Calculated properties

formula & space group & method & volume [Å³/atom] & lab value \\
\hline
In2Sb2STe5 & P1 & PET-OMat-S+D3(BJ) (machine-learned potential) & 29.6 & - \\
monoclinic HfCl$_{4}$ & P2/c, monoclinic & PET-OMat-S+D3(BJ) (machine-learned potential) & 27.4 & volume = 27.35 Å³/atom (diffraction) \\
rhombohedral Ti$_{2}$C & R$\bar{3}$m, rhombohedral & PBE & 13.2 & - \\
ZnSiN2 & R-3m & PBE & 8.8 & - \\
hexagonal TiSnO$_{4}$ & P6$_{3}$mc, hexagonal & PBEsol & 26.6 & - \\
rock salt PbTe & Fm$\bar{3}$m, cubic & GFN1-xTB (tight binding) & 30.1 & volume = 33.60 Å³/atom (diffraction) \\
orthorhombic Si$_{3}$CGe$_{2}$ & Imm2, orthorhombic & PBE & 17.4 & - \\
Bi2Se3 & C2/m & SevenNet-l3i5+D3(BJ) (machine-learned potential) & 28.3 & Bi2Se3 (R-3m): volume = 28.38 Å³/atom (diffraction) \\
tetragonal K$_{2}$Ga$_{3}$ & I4/mmm, tetragonal & vdW-DF-cx & 27.5 & - \\
orthorhombic InAlPBi & Pmm2, orthorhombic & PET-OMat-S (machine-learned potential) & 29.4 & - \\
rhombohedral MgCd$_{3}$Te$_{4}$ & R3m, rhombohedral & PET-OMat-S (machine-learned potential) & 35.9 & - \\
HfZrNbN3 & P3m1 & MACE-MPA-0 (machine-learned potential) & 11.6 & - \\
rhombohedral In$_{2}$AlGaS$_{6}$ & R3, rhombohedral & PET-OMAD-S (machine-learned potential) & 19.7 & - \\
orthorhombic HfPtSi$_{2}$ & Pmn2$_{1}$, orthorhombic & PBE & 15.7 & - \\
anti-CdCl2-type Cs$_{2}$O & - & PBEsol & 33.8 & volume = 33.10 Å³/atom (diffraction) \\
rhombohedral VCrF$_{6}$ & R$\bar{3}$, rhombohedral & LDA & 10.7 & - \\
Si5C & Imm2 & MEAM (force field) & 16.8 & - \\
Hg4Te3S & P-43m & LDA & 31.5 & - \\
CsCl-type ScCu & - & LDA & 15.8 & volume = 17.26 Å³/atom (diffraction) \\
tetragonal TaNbTe$_{8}$ & P422, tetragonal & r²SCAN & 30.3 & - \\
tetragonal Si$_{5}$GeN$_{8}$ & I$\bar{4}$, tetragonal & PBE & 10.1 & - \\
rhombohedral SnGe$_{4}$SeTe$_{4}$ & R3m, rhombohedral & PET-MAD-S 1.6 (machine-learned potential) & 28.1 & - \\
rhombohedral Hf$_{4}$C$_{3}$N & R$\bar{3}$m, rhombohedral & PET-OMat-S (machine-learned potential) & 12.3 & - \\
orthorhombic TiSi & Cmmm, orthorhombic & PET-MAD-S 1.6 (machine-learned potential) & 14.5 & - \\
stishovite (SiO$_{2}$) & P4$_{2}$/mnm, tetragonal & PBE & 8.0 & volume = 7.75 Å³/atom (diffraction) \\
CuPt-ordered Ga$_{2}$PAs & - & SevenNet-0+D3(BJ) (machine-learned potential) & 21.4 & - \\
rhombohedral ScGaIn$_{2}$O$_{6}$ & R3, rhombohedral & PBEsol & 11.6 & - \\
orthorhombic Li$_{2}$GeO$_{3}$ & Cmc2$_{1}$, orthorhombic & rigid-ion Morse (force field) & 11.0 & volume = 10.66 Å³/atom (diffraction) \\
M-type LuTaO$_{4}$ & C2/c, monoclinic & PBE & 11.8 & LuTaO4 (P2/c): volume = 11.92 Å³/atom (diffraction) \\
orthorhombic AlGa$_{3}$As$_{2}$P$_{2}$ & Cmm2, orthorhombic & r2SCAN+D3(BJ) & 21.4 & - \\
Li2RhPtGa4 & R-3m & PBE & 14.4 & - \\
WSSe & R3m & PBE+D3(BJ) & 18.5 & - \\